DFT results

We ran PW91 on KTaO2S (P4mm, no. 99) and found that its computed band gap Eg is 2.3 eV.
We ran HSE06@PBE on TlSbO2 (P4mm, no. 99) and found that its computed band gap Eg is 1.7 eV.
When cubic perovskite KGeI3 is calculated with LDA, the computed band gap Eg is 0.4 eV.
When GaScN2 (P3m1) is calculated with HSE06, the computed band gap Eg is 3.3 eV.
We ran LAK on wurtzite InP (P63mc, no. 186) and found that its computed band gap Eg is 1.4 eV. In experiments on InP (P63mc), the band gap is 1.42 eV (nanostructure, 300 K, photoluminescence).
When In4N3As (Pmm2, no. 25) is calculated with TPSS, the computed band gap Eg is 0.0 eV.
When Y2CrMnO6 (P-6m2, no. 187) is calculated with LDA, the computed band gap Eg is 0.0 eV.
We ran GLLB-SC on Sr2ZnN2 (I4/mmm, no. 139) (+2% biaxial strain in the (100) plane) and found that its computed band gap Eg is 2.1 eV.
We ran r²SCANh on In2GaAsSb2 (Pmn21, no. 31) (+2.4% uniaxial strain along [100], other dimensions held) and found that its computed band gap Eg is 0.4 eV.
When YIn2N3 (P-3m1, no. 164) (on the lattice of YSc2N3) is calculated with HSE06, the computed band gap Eg is 2.3 eV.
When PbSnTe2 (Pmma) (-0.5% biaxial strain in the (001) plane) is calculated with PBEsol, the computed band gap Eg is 0.0 eV.
We ran PBEsol on Li2AlGa2As (P3m1) (-1.5% biaxial strain in the (10-10) plane) and found that its computed band gap Eg is 0.0 eV.
We ran r²SCAN+SOC on LiBiTi2O6 (R3, no. 146) (+2% biaxial strain in the (0001) plane, other dimensions held) and found that its computed band gap Eg is 3.0 eV.
When ordered ZnSe0.25Te0.75 (P3m1, no. 156) is calculated with SCAN (remark: doubtful: the cell isn't fully relaxed), the computed band gap Eg is 1.0 eV.
When Ba2SnTiO6 (Pmm2, no. 25) is calculated with HSE06, the computed band gap Eg is 3.3 eV.
We ran PBEsol on Nb2O5 (Cmmm, no. 65) and found that its computed band gap Eg is 1.3 eV. Experiment gives Nb2O5 (amorphous) a band gap of 3.4 eV.
We ran PBE on TmNi2B2C (I4/mmm, no. 139) (+4.5% shear strain between [001] and [100]) and found that its computed band gap Eg is 0.0 eV. When unstrained TmNi2B2C (I4/mmm) is measured, the band gap is 0 eV (a metal, no gap).
We ran PBE on Cs2BaZrS4 (P-3m1, no. 164) (at 1 GPa) and found that its computed band gap Eg is 0.0 eV.
We ran PBE0@PBE on Cs2PNO6 (Pm, no. 6) (+2% biaxial strain in the (100) plane) and found that its computed band gap Eg is 5.8 eV.
When α-MoB2 (P6/mmm, no. 191) (-3% biaxial strain in the (0001) plane) is calculated with BLYP, the computed band gap Eg is 0.0 eV. In the lab, unstrained MoB2 (hexagonal, P6/mmm) shows a band gap of 0 eV (metallic, no gap).
When Ca2TiSnO6 (P4mm, no. 99) is calculated with PBEsol+U, the computed band gap Eg is 2.4 eV.
When ordered Ga0.5Al0.5Sb (Cm, no. 8) is calculated with SCAN, the computed band gap Eg is 0.3 eV.
When ZrTe2 (P-3m1, no. 164) is calculated with HSE06, the computed band gap Eg is 0.0 eV.
We ran SCAN on Re2Zn (I4/mmm, no. 139) (on the lattice of Re2Al) and found that its computed band gap Eg is 0.0 eV.